[SevenNet-l3i5 (machine-learned potential)] RbKTl₂Ag₄Te₄ (space group #12): formation energy = -0.5 eV atom⁻¹
[r²SCAN+SOC] VAu (space group P21/m) (remark: doubtful: it includes the strain energy of another functional's geometry): formation energy = 0.0 eV atom⁻¹
[rVV10] Cs2TlGaCl6 (space group Fm-3m): formation energy = -1.6 eV atom⁻¹
[MS1] ZrPdSn (space group #216): formation energy = -1.0 eV atom⁻¹
[SevenNet-0 (machine-learned potential)] Mg₂ScNbO₆ (space group #146): formation energy = -2.9 eV atom⁻¹
[HSE06] ZrWAg (space group #129): formation energy = 0.0 eV atom⁻¹
[r²SCAN] Ba₂Sr₂Mg₄Si₃Ge (space group #107): formation energy = -0.5 eV atom⁻¹
[LDA] MgCdIn4O8 (space group F-43m) (remark: doubtful: it includes the strain energy of another functional's geometry): formation energy = -1.9 eV atom⁻¹
[MACE-MPA-0 (machine-learned potential)] BePb₄S₅ (space group #166): formation energy = -0.4 eV atom⁻¹
[SevenNet-l3i5 (machine-learned potential)] CaRhAl₅ (space group #123): formation energy = -0.5 eV atom⁻¹
[BEEF-vdW] GeSnS₂Se₂ (space group #6): formation energy = -0.2 eV atom⁻¹
[GAM] SrPdPt2O6 (space group Cmmm): formation energy = -0.8 eV atom⁻¹
[MACE-MPA-0 (machine-learned potential)] Cu2GaScTe4 (space group I-4): formation energy = -0.5 eV atom⁻¹
[PBEsol] Ca₃Sn₂PbSe₆ (space group #12): formation energy = -1.3 eV atom⁻¹
[LDA] nickel monoboride (space group #63): formation energy = -0.3 eV atom⁻¹; vs observed: formation enthalpy -46 kJ/mol (quoted from thermochemical reference data)
[PET-OMAD-S (machine-learned potential)] SrAlZn₂Ga (space group #44): formation energy = -0.3 eV atom⁻¹